Within MACE-MPA-0 (machine-learned potential), triclinic GeO8Si2Ti (P-1) is found to have a bulk modulus of 241 GPa. Within PET-OMAD-S (machine-learned potential), trigonal Hg6S3SeTe2 (P31m) is found to have a lowest optical phonon at the zone centre (negative if imaginary) of 16.27 cm⁻¹. Within PBE+U, Rb4Cr2O5 (Cm) is found to have a lattice constant a of 10.40 Å, a lattice constant b of 6.743 Å, a lattice constant c of 8.005 Å and a β of the conventional cell of 106.5 °. Within DFT (PBEsol), orthorhombic Ag2Cl3K (Immm) is found to have a bulk modulus of 35 GPa. LaBiAl2O6 (I-42m) (+3.6% biaxial strain in the (001) plane) was studied in DFT (r2SCAN), where its computed band gap equals 2.92 eV. KI (Cmcm) (on the lattice of TlI) was studied in r2SCAN+rVV10, where its computed band gap equals 4.38 eV. In the lab, unstrained KI (rocksalt, Fm-3m) shows a band gap of 6.2 eV. monoclinic Ge4SSe2Te (Pm) was studied in rev-vdW-DF2, where its formation energy equals -0.22 eV/atom. willemite-II N4Si3 (I-43d) ((001)-plane biaxial strain: -0.5%) was studied in DFT (PBEsol), where its lowest optical phonon at the zone centre (negative if imaginary) equals 271.2 cm⁻¹ and its mean electronic relative permittivity equals 4.737. Experimentally, unstrained N4Si3 (P63/m) has an electronic permittivity of 4. MoSSe (P-6m2) was studied in PBE+D3(BJ), where its volume equals 18.5 Å³/atom. Within HSE06@PBE, monoclinic AlGa2N3 (Cm) is found to have a computed smallest direct gap of 3.662 eV. Experimentally, AlGa2N3 (alloy, P63mc) has a band gap of 4.09 eV (film, photoluminescence peak). rhombohedral GeHfO6Zn2 (R3) was studied in SevenNet-l3i5 (machine-learned potential), where its elastic constant C44 equals 80.18 GPa. Within WC, rhombohedral CHfNNb (R3m) (-1.5% axial strain in the [0001] direction) is found to have a density of states within about 0.2 eV of the Fermi level of 0.338 states/eV per atom and a mean Fermi velocity of 6.626 10⁵ m/s.